{"compound": "Nb8CN3", "space_group": "No. 164", "system": "neutral carbon-on-nitrogen antisite (CN) (site 2 of 2), supercell size: 48 atoms", "method": "HSE12s", "density of states within about 0.4 eV of the Fermi energy [states/eV per atom]": 0.360}
{"compound": "Fe3Ni7", "space_group": "No. 12", "method": "r2SCAN meta-GGA", "net spin moment [μB/atom]": 1.4, "measured": "Fe0.3Ni0.7 (alloy, Fm-3m): saturation moment per atom 1.26 μB (magnetisation)"}
{"compound": "Sr2Zn3Al4Si", "space_group": "P-4m2", "system": "neutral Si interstitial, 30-atom cell, from the pure elements", "method": "r2SCAN+SOC", "remark": "doubtful: it includes the strain energy of another functional's geometry", "formation energy [eV]": 2.8}
{"compound": "Nb4CoRu3Al2", "space_group": "No. 5", "method": "HSE06 hybrid DFT", "V/N [Å^3/atom]": 16}
{"compound": "NiSnF6", "space_group": "R-3", "system": "In substituting for Sn, 1 in 4", "method": "GGA-PBEsol", "total magnetic moment per cell [μ_B]": 9, "largest atomic spin magnetic moment [μ_B]": 1.831}
{"compound": "SnPtO4", "space_group": "No. 12", "system": "freestanding sheet, 3-layer stack", "method": "OFR2", "remark": "doubtful", "conduction-band effective mass [m0]": 0.70}
{"compound": "Sc3TiN4", "space_group": "Cmmm", "system": "H substituting for N (next to 5 Sc and 1 Ti), 1 in 16", "method": "r2SCAN meta-GGA", "lattice constant a [Å]": 6.267, "b lattice parameter [Å]": 8.860, "lattice parameter c [Å]": 3.121, "average distance from the impurity site to the 6 nearest atoms [Å]": 2.319, "change in average atomic volume [%]": 0.358}
{"compound": "ScTaS4", "space_group": "P2/m", "system": "sheet, 1 layer", "method": "HSE06+D3", "CBM depth below vacuum [eV]": 5.8}